Computed values

## Hf2Fe3Sn (space group No. 194), neutral V_Fe center, 36-atom cell
DFT-PBEsol results
remark: doubtful
net spin magnetization integrated over the cell: 21.15 μ_B

## In5GaSe3S3 (space group P3m1), Pb substituting for Ga, 1 in 4
r2SCAN+D3(BJ) results
remark: doubtful: the moment doesn't fit the electron count, so bands are partly filled on this k-mesh
net spin magnetization integrated over the cell: 0.559 μ_B
max. atomic spin moment m_s: 0.068 μ_B

## Ba4Ga (space group No. 87), neutral V_Ba center, 25-atom cell
DFT-r2SCAN results
average DOS within approximately ±0.4 eV of the Fermi level: 1.020 states/eV per atom

## Sc3BiTe2(110) surface (space group No. 139), 11.7 Å film
DFT-r2SCAN results
average DOS within approximately ±0.2 eV of the Fermi level: 0.655 states/eV per atom

## Ruddlesden-Popper Ba2ZrO4 (space group No. 139), Ce_Ba center, 1 in 10
vdW-DF2 results
remark: doubtful: the moment doesn't fit the electron count, so bands are partly filled on this k-mesh
net spin magnetization integrated over the cell: 1.139 μ_B
max. atomic spin moment m_s: 1.003 μ_B

## Sc3InC (space group R-3m), P substituting for C, 1 in 7
DFT-HSE06 results
substitution energy: -0.34 eV

## Ba2BiTaO6 (space group No. 148), Se_Bi center, 1 in 4
DFT-HSE06 results
computed widest DOS gap near the Fermi level E_F: 3.052 eV
computed HOMO-LUMO energy gap ΔE_HL: 0.000 eV
measured: Ba2BiTaO6 (R-3): band gap 3.2 eV (film, 40 nm, optical absorption)

## Mg3Nb6O11 (space group No. 164), Y_Mg center (6-fold site), 1 in 6
DFT-HSE06 results
remark: doubtful: it includes the strain energy of another functional's geometry
substitution energy: 0.02 eV

## IrPd3Ge2Si2 (space group Pm)
DFT-PBEsol results
B_0: 170 GPa

## Ba9In4N (space group P-1), neutral Ba vacancy (3-fold site), 28-atom cell
rev-vdW-DF2 results
average DOS within approximately ±0.4 eV of the Fermi level: 1.040 states/eV per atom

## La2Rh3Co2B4 (space group No. 69), neutral V_La center, 33-atom cell, from the pure elements
DFT-PBEsol results
defect formation energy: 3.19 eV

## Ru4Pd4Sb3As (space group P-43m)
r2SCAN+SOC results
E_form: -0.10 eV/atom